First-principles data

[PBE+D3(BJ)] trigonal elemental selenium, under uniaxial strain of -2% in the [0001] direction: unit cell dimension a = 4.089 Å, cell length c = 5.031 Å, ρ_calc = 5.399 g/cc, average nearest-neighbour interatomic distance = 2.436 Å, shortest Se–neighbor distance in the first coordination shell = 2.436 Å, maximum distance from Se to its first-shell neighbors = 2.436 Å [experiment: unstrained Se (hexagonal, P3121): a = 4.35, c = 4.95 Å (X-ray diffraction); unstrained Se (hexagonal-rhombohedral, gray, P3121): density = 4.8 g/cm³]
[PBE+D3(BJ)] BrLiMnN (P6̄m2), under an applied pressure of 4 GPa: unit cell dimension a = 3.022 Å, cell length c = 12.05 Å, ρ_calc = 5.427 g/cc, average nearest-neighbour interatomic distance = 2.226 Å, mean distance between the manganese site and the 6 closest atoms = 2.323 Å
[PBE+U] Ag₃Fe₂O₆V (C2/m): unit cell dimension a = 5.367 Å, lattice parameter b = 3.070 Å, cell length c = 18.77 Å, interaxial angle β in the conventional cell = 90.40 degrees
[PBEsol] GaInP₂ (P3m1), -1.6% biaxial strain parallel to (0001): unit cell dimension a = 3.922 Å, cell length c = 6.644 Å, ρ_calc = 4.624 g/cc, average nearest-neighbour interatomic distance = 2.391 Å, shortest Ga–neighbor distance in the first coordination shell = 2.350 Å, maximum distance from Ga to its first-shell neighbors = 2.388 Å
[PBE] Co₂PdSm₂ (Pmc2₁): unit cell dimension a = 3.912 Å, lattice parameter b = 7.026 Å, cell length c = 7.002 Å
[PBE] beta-plumbic oxide, under uniaxial strain of -2% in the [001] direction: unit cell dimension a = 5.131 Å, cell length c = 3.375 Å, ρ_calc = 8.942 g/cc, average nearest-neighbour interatomic distance = 2.189 Å, shortest O–neighbor distance in the first coordination shell = 2.189 Å, maximum distance from O to its first-shell neighbors = 2.233 Å [experiment: unstrained PbO2 (P42/mnm): density = 9.38 g/cm³ (298 K); unstrained PbO2 (rutile, P42/mnm): a = 4.93, c = 3.37 Å]
[PBEsol] LiVF4 (I41md): unit cell dimension a = 6.508 Å, cell length c = 6.064 Å, ρ_calc = 3.462 g/cc, average nearest-neighbour interatomic distance = 1.918 Å
[PBEsol] Al₃Cu₂Ru₅ (P2/m), under an applied pressure of 10 GPa: unit cell dimension a = 6.516 Å, lattice parameter b = 2.922 Å, cell length c = 6.530 Å, ρ_calc = 9.529 g/cc, average nearest-neighbour interatomic distance = 2.513 Å, shortest Ru–neighbor distance in the first coordination shell = 2.508 Å
[PBEsol] MgMnSeTe (Pm), under uniaxial strain of -1% in the [001] direction: unit cell dimension a = 6.886 Å, lattice parameter b = 3.957 Å, cell length c = 6.804 Å, ρ_calc = 5.431 g/cc, average nearest-neighbour interatomic distance = 2.735 Å, shortest Te–neighbor distance in the first coordination shell = 2.810 Å
[PBEsol] Co₂Ir (P3̄m1), under uniaxial strain of -2.4% in the [0001] direction (remark: not the ground state): unit cell dimension a = 2.609 Å, cell length c = 5.986 Å, ρ_calc = 14.60 g/cc, average nearest-neighbour interatomic distance = 2.440 Å, shortest Ir–neighbor distance in the first coordination shell = 2.562 Å, maximum distance from Ir to its first-shell neighbors = 2.609 Å
[PBEsol] BaSn₂Zn₂ (P4/nmm), +2% biaxial strain parallel to (001): unit cell dimension a = 4.828 Å, cell length c = 10.90 Å, ρ_calc = 6.605 g/cc, average nearest-neighbour interatomic distance = 2.888 Å, shortest Zn–neighbor distance in the first coordination shell = 2.649 Å, maximum distance from Zn to its first-shell neighbors = 2.812 Å [experiment: unstrained BaSn2Zn2 (CaBe2Ge2 type, P4/nmm): a = 4.69, c = 11.33 Å (X-ray diffraction), density = 6.63 g/cm³ (measured density)]
[PBE] CsGaS2-mC16 (C2/c): unit cell dimension a = 7.732 Å, lattice parameter b = 12.39 Å, cell length c = 6.006 Å, ρ_calc = 3.342 g/cc, average nearest-neighbour interatomic distance = 2.675 Å, interaxial angle β in the conventional cell = 112.9 degrees [experiment: a = 10.622, b = 10.616, c = 16.17 Å (powder, X-ray diffraction, on the paper's own axes)]
[PBE] AlGaIn₄P₆ (Pm), under uniaxial strain of +1.5% in the [100] direction: unit cell dimension a = 7.220 Å, lattice parameter b = 4.082 Å, cell length c = 10.03 Å, ρ_calc = 4.168 g/cc, average nearest-neighbour interatomic distance = 2.472 Å, shortest P–neighbor distance in the first coordination shell = 2.398 Å
[PBEsol] MoSi₆W₂ (C222), under uniaxial strain of +1.5% in the [100] direction: unit cell dimension a = 4.645 Å, lattice parameter b = 7.923 Å, cell length c = 6.565 Å, ρ_calc = 8.690 g/cc, average nearest-neighbour interatomic distance = 2.555 Å, shortest Mo–neighbor distance in the first coordination shell = 2.564 Å
[PBEsol] GeN₄Sn₂ (Pm), under an applied pressure of 6 GPa: unit cell dimension a = 8.307 Å, lattice parameter b = 3.261 Å, cell length c = 8.234 Å, ρ_calc = 6.192 g/cc, average nearest-neighbour interatomic distance = 1.922 Å, shortest Sn–neighbor distance in the first coordination shell = 1.980 Å
[PBE] RuIrCo2 (C2/m), +1.6% uniaxial strain along [010]: unit cell dimension a = 8.498 Å, lattice parameter b = 2.680 Å, cell length c = 4.551 Å, ρ_calc = 13.41 g/cc, average nearest-neighbour interatomic distance = 2.585 Å, shortest Co–neighbor distance in the first coordination shell = 2.580 Å